| crystal | space group | experiment | theory | heat of formation [eV per atom] |
|---|---|---|---|---|
| GaMgF₃ | R3m, rhombohedral | - | r2SCAN | -2.88 |
| CdBrCl | Pna21 | - | r2SCAN+rVV10 | -1.20 |
| Al₃LaC₃ | Pm-3n, cubic | - | r2SCAN | -0.17 |
| Al₂NiY | Cmcm, orthorhombic | - | r2SCAN | -0.68 |
| Sc₂Sr₃O₆ | R-3c, rhombohedral | - | r2SCAN | -3.38 |
| Ga2TeS2 | I41md | - | r2SCAN+rVV10 | -0.69 |
| AgPaTe3 | Cm | - | r2SCAN+rVV10 | -0.56 |
| Nb₂LiKO₆ | P4mm, tetragonal | - | HSE06+D3 | -2.61 |
| RbMgBO3 | P213 | - | r2SCAN | -2.62 |
| Rb₃BrCl₂ | P4/mmm, tetragonal | - | r2SCAN+rVV10 | -2.18 |
| BiPt₄As₄P₂ | Cc, monoclinic | - | r2SCAN | -0.54 |
| KBCl₄ | I-42m, tetragonal | - | r2SCAN+rVV10 | -1.59 |
| Hf₂Se | P6₃/mmc, hexagonal | - | r2SCAN | -0.93 |
| theta-TaN | P-6m2 | TaN (phase not stated): formation enthalpy -252.4 kJ/mol (298 K) | r2SCAN | -1.34 |
| GaScRa₂O₅ | Imma, orthorhombic | - | r2SCAN | -2.93 |
| Ho₂Cs₃Cl₉ | R-3c, rhombohedral | - | r2SCAN+rVV10 | -2.63 |
| cubic HgCsCl₃ | Pm-3m, cubic | - | HSE06+D3 | -1.43 |
| Cu₄PdY | F-43m, cubic | - | r2SCAN | -0.35 |
| R-Nb2O5 | C2/m | Nb2O5 (phase not stated): formation enthalpy -1900 kJ/mol, or -2.8 eV/atom (298 K) | r2SCAN | -2.88 |
| TlSbF6 | R-3 | - | optB86b-vdW | -2.33 |
| CuLi₂O₂ | Immm, orthorhombic | formation enthalpy -778.2 kJ/mol, or -1.613 eV/atom (powder, 298 K, oxide melt drop solution calorimetry) | r2SCAN | -1.54 |
| BaGeCl₄ | C2/c, monoclinic | - | vdW-DF-cx | -1.84 |
| CuCaOCl | Cmcm, orthorhombic | - | r2SCAN | -2.03 |
| MnBaO₃ | P4mm, tetragonal | - | r2SCAN+U | -2.40 |